First-principles data

According to HSE06, a (010) film of Pd6Cu5Ge (about 13 Å thick (on the ordered crystal's own axes), with Ag for the outermost Cu) has a theoretical band gap of 0.00 eV.
According to HSEsol, a (100) film of Sc2Se (thickness ~7 Å, Ag replacing the outermost Sc atoms) has a theoretical band gap of 0.00 eV.
At the HSE06 level, Ru2AgCu3 [Amm2, No. 38] shows a theoretical band gap of 0.00 eV.
According to HSEsol, Y3TiO6 [R3, No. 146] (remark: doubtful) has a theoretical band gap of 2.29 eV.
According to mBJ, LaTaN2O [Fmmm, No. 69] has a theoretical band gap of 1.38 eV. When LaTaN2O (phase not stated) is measured, the optical gap is 2.0 eV (powder, diffuse reflectance onset).
According to PBEsol, Pd3Au2SnAs2 [Cm, No. 8] has a theoretical band gap of 0.00 eV.
According to r²SCAN+SOC, CsCl-type UAs (110) (12.2 Å thick film) has a theoretical band gap of 0.00 eV. Experiment gives bulk UAs (Fm-3m) a band gap of 0 eV (a metal, no gap).
At the HISS level, ordered In0.6Ga0.2Al0.2Sb (100) [Imm2, No. 44] (6.8 Å thick film) shows a theoretical band gap of 0.71 eV.
According to HSE06, ScBiO3 [P2_1/c, No. 14] has a theoretical band gap of 3.96 eV.
At the HSE06 level, La6PSb5 (010) [C2/m, No. 12] (13.5 Å thick film) shows a theoretical band gap of 0.00 eV.
According to HISS, Hf2AlSi2 [Immm, No. 71] has a theoretical band gap of 0.00 eV.
According to HSE06, Sr2CaMgCl8 [Immm] has a theoretical band gap of 6.12 eV.
At the HSE06 level, orthorhombic WTe2 shows a theoretical band gap of 0.00 eV. Experimentally, WTe2 (1T' monolayer, Pmn21) has a band gap of 0.06 eV (monolayer, film, ARPES).
At the PBEsol+DMFT level, a sheet of CrMn3Te8 [R-3m, No. 166] (1L) shows a theoretical band gap of 0.00 eV.
According to PBEsol+DMFT, Sc2Fe3Cu [P6_3/mmc, No. 194] has a theoretical band gap of 0.00 eV.
According to DD-r²SCANH, LaF3 [P6_3/mmc, No. 194] has a theoretical band gap of 12.18 eV. When LaF3 (P-3c1) is measured, the optical gap is 10.1 eV (295 K, synchrotron VUV absorption edge).